Calculations on MnGeO4 (space group Cmmm, no. 65) (in the MnSnO4 lattice) with r2SCAN meta-GGA yield a calculated electronic band gap of 0.00 eV.

With DFT (PBE), we obtain for Sb2AlAs3 (space group I-4m2, no. 119) a calculated electronic band gap of 0.00 eV.

With HSE06@PBE, we obtain for a free-standing 2D crystal of W2Se3Te (-3% in-plane uniaxial strain perpendicular to the shortest lattice vector) a calculated electronic band gap of 1.93 eV.

Calculations on WPtTe4 (space group P2/m) with rVV10 yield a calculated electronic band gap of 0.00 eV.

Calculations on Zn3CdO4 (space group P3m1, no. 156) with HSE06 hybrid DFT yield a calculated electronic band gap of 1.64 eV. Experimentally, Zn3CdO4 (alloy, P63mc) has a band gap of 2.46 eV (film, near-band-edge luminescence).

With RPBE, we obtain for YNbO4 (space group P4/nbm) a calculated electronic band gap of 3.66 eV. Experimentally, YNbO4 (C2/c) has an optical gap of 4.4 eV (luminescence excitation spectrum).

Calculations on Cd3ZnS3Se (space group Pm) (+2.25% uniaxial strain along [010], other dimensions held) with r2SCAN meta-GGA yield a calculated electronic band gap of 1.59 eV.

With LDA (VWN), we obtain for SnGeSi2O8 (space group Immm, no. 71) (under 12 GPa pressure) a calculated electronic band gap of 2.99 eV.

Calculations on Au4NF (space group P-43m) with r2SCANh yield a calculated electronic band gap of 0.63 eV.

Calculations on AlGaIn2N4 (space group P3m1, no. 156) (+1.6% isotropic strain within the (0001) plane) with HSE06@PBE yield a calculated electronic band gap of 1.53 eV.

Calculations on MoNi (space group P-6m2) with DFT-LDA yield a calculated electronic band gap of 0.00 eV.

With RPBE, we obtain for Sr2NiMoSe6 (space group Fm-3m) a calculated electronic band gap of 0.00 eV.

With r2SCAN meta-GGA, we obtain for a free-standing 2D crystal of GaSe (in-plane strain: +2%, biaxial) a calculated electronic band gap of 1.97 eV.

Calculations on Ti2ZrBa3O9 (space group Pmm2, no. 25) (under 6 GPa pressure) with HSE06 hybrid DFT yield a calculated electronic band gap of 3.65 eV.

With HSE06 hybrid DFT, we obtain for Hf2Y2O7 (space group Fd-3m, no. 227) (in the Y2Ru2O7 lattice) a calculated electronic band gap of 4.32 eV.

With PBE+D3(BJ), we obtain for HT-clinoenstatite MgSiO3 ([001] axis strained uniaxially by -1%) a calculated electronic band gap of 4.50 eV. As measured, unstrained MgSiO3 (enstatite, Pbca) has a band gap of 8.8 eV (300 K, normal-incidence specular reflectance).